Calculations on the (112) surface of CrIr3 (space group I4/mmm) with r2SCAN meta-GGA (remark: on (112), with the saddle 0.17 eV below the gas) yield a H2O dissociation barrier starting from the gas-phase molecule at the r2SCAN level of 0.00 eV.
Calculations on RhPt2 (space group I4/mmm) with r2SCAN+rVV10 yield an incompressibility of 262 GPa.
Calculations on CuBi (space group Pmma, orthorhombic) with r2SCAN+rVV10 yield a formation energy per atom of 0.08 eV/atom.
With r2SCAN meta-GGA, we obtain for La5Tl3 (space group P4/ncc, tetragonal) a net spin moment of 0.03 μB/atom.
Calculations on CsSc3Te5 (space group Pnma, orthorhombic) with r2SCAN+rVV10 yield an incompressibility of 31 GPa.
Calculations on the (01-13) surface of Ca8Sn2Te9 (space group P-3m1) with r2SCAN meta-GGA (remark: may be polar) yield a surface energy σ of 0.55 J m-2.
With r2SCAN meta-GGA, we obtain for Y8HfN11 (space group P4mm, tetragonal) an average volume per atom of 14.8 Å^3/atom.
Calculations on InCrNbO7 (space group Pca21, orthorhombic) with r2SCAN+rVV10 yield a calculated minimum direct band gap of 1.93 eV.
With r2SCAN+rVV10, we obtain for CsMgP (space group P4/nmm, tetragonal) an average volume per atom of 28.4 Å^3/atom.
Calculations on RbSrB3O6 (space group C2221, orthorhombic) with r2SCAN meta-GGA yield an average volume per atom of 16.5 Å^3/atom.
With r2SCAN meta-GGA, we obtain for a (10-14)-oriented La2OS surface (space group R-3m, rhombohedral) a surface energy σ of 0.77 J m-2.
Calculations on Sc8B8N3Cl (space group P3m1, trigonal) with r2SCAN meta-GGA yield a density ρ of 3.88 g/cm3, a decomposition energy ΔEd (compound minus competing phases) of 36 meV per atom and a D(EF) of 0.27 per eV per atom.
With r2SCAN meta-GGA, we obtain for 1T-Ta2CS2 (space group P-3m1) a density ρ of 8.75 g/cm3, a decomposition energy ΔEd (compound minus competing phases) of 12 meV per atom, a cohesive energy Ec of 6.95 eV/atom and a D(EF) of 0.27 per eV per atom.
Calculations on ZrSe2 (space group Fd-3m, cubic) with optB86b-vdW yield an average volume per atom of 25.6 Å^3/atom.
Calculations on a (110)-oriented NdGaN2 surface (space group I-42d, tetragonal) with r2SCAN meta-GGA (remark: 4f levels left out) yield an E_vac − E_VBM of 3.64 eV.
Calculations on NbSbO5 (space group Cc, monoclinic) with r2SCAN meta-GGA yield a calculated bandgap energy of 3.02 eV.
Calculations on a (011)-oriented GdGa18B5N24 surface (space group P1, triclinic) with r2SCAN meta-GGA yield a surface energy σ of 1.58 J m-2.
Calculations on the (100) surface of ScTiN2 (space group Fd-3m) with r2SCAN meta-GGA yield a work function of 2.44 eV.
Calculations on NaCuSe (space group P63/mmc, hexagonal) with r2SCAN meta-GGA yield an electronic dielectric permittivity εel (r2SCAN meta-GGA) of 7.81.
With r2SCAN+rVV10, we obtain for a (001)-oriented Bi4TeSe5 surface (space group P2/m, monoclinic) a surface energy σ of 0.15 J m-2.
With r2SCAN meta-GGA, we obtain for Hf6Sn3C4 (space group R3m, rhombohedral) an average volume per atom of 16.5 Å^3/atom.
Calculations on MgTi4S8 (space group F-43m, cubic) with r2SCAN meta-GGA yield a density ρ of 3.02 g/cm3, a decomposition energy ΔEd (compound minus competing phases) of 23 meV per atom, a cohesive energy Ec of 4.95 eV/atom and a D(EF) of 0.27 per eV per atom.
Calculations on Li4Co5Ge3O16 (space group P2, monoclinic) with r2SCAN+U yield a modulus of elasticity in shear of 94 GPa and a Young's modulus (Y) of 237 GPa.
Calculations on Ba4B11O20F (space group Cmc21, orthorhombic) with r2SCAN meta-GGA yield an average volume per atom of 12.1 Å^3/atom. Measurements on it find a volume of 12.04 Å³/atom (296 K, diffraction).
Calculations on the (0001) surface of Na7Bi3Nb4O21 (space group R3) with r2SCAN meta-GGA yield a surface energy σ of 0.42 J m-2.
Calculations on CoGa5O9 (space group P-3, trigonal) with r2SCAN meta-GGA yield a net spin moment of 0.00 μB/atom.
With r2SCAN meta-GGA, we obtain for a (10-12)-oriented Mo2GeC surface (space group P63/mmc, hexagonal) a surface energy σ of 1.66 J m-2.
Calculations on NbCuAu7In (space group Cm, monoclinic) with HSE06 hybrid DFT yield a formation energy per atom of -0.07 eV/atom.
With r2SCAN meta-GGA, we obtain for BeSiP2 (space group I-42d) an average volume per atom of 16.7 Å^3/atom.
With RPBE, we obtain for a (120)-oriented Ni7Cu4Si surface (space group Pmmm, orthorhombic) a DFT-RPBE adsorption energy E_ads of H of -0.58 eV, a DFT-RPBE OH adsorption energy of 0.04 eV and a relative adsorption energy Ead(H) − Ead(OH) at the RPBE level of -0.62 eV.
Calculations on BaLa2ZnO5 (space group I4/mcm, tetragonal) with HSE06 hybrid DFT yield a net spin moment of 0.00 μB/atom.
With r2SCAN meta-GGA, we obtain for LiBe2BO4 (space group I-4, tetragonal) an average volume per atom of 6.9 Å^3/atom.